Simulation summary

We ran HSEsol on a (100)-oriented surface of tetragonal americium oxychloride (AmOCl) (P4/nmm) (5.9 Å film) (remark: doubtful) and found that its calculated band gap is 2.00 eV.
We ran DFT-HSE06 on monoclinic PbAg2Br4 (C2/m) and found that its calculated band gap is 3.42 eV.
When a (100)-oriented surface of monoclinic GaLa3Si (P21/m) (13.7 Å film) is calculated with HSEsol, the calculated band gap is 0.00 eV.
When rhombohedral WRaF6 (R-3m) is calculated with N12, the calculated band gap is 0.00 eV.
When the (100) surface of Mg2CdZnSe4 (I-42m) (8.9 Å film) is calculated with HISS, the calculated band gap is 1.46 eV.
We ran HISS+SOC on a (101)-oriented surface of tetragonal RhTa (P4/mmm) (9.1 Å film) and found that its calculated band gap is 0.00 eV. As measured, bulk RhTa (phase not stated) has a band gap of 0 eV (a metal, no gap).
We ran r2SCAN+SOC on a (001)-oriented surface of tetragonal Pb2SSe (P4/nmm) (12.3 Å film) and found that its calculated band gap is 0.92 eV. In experiments on bulk PbS0.5Se0.5 (alloy, Fm-3m), the band gap is 0.33 eV (300 K).
We ran DFT-HSE06 on a (10-10)-oriented surface of trigonal Ga2Ni2ScLa (P-3m1) (3.7 Å film) and found that its calculated band gap is 0.00 eV.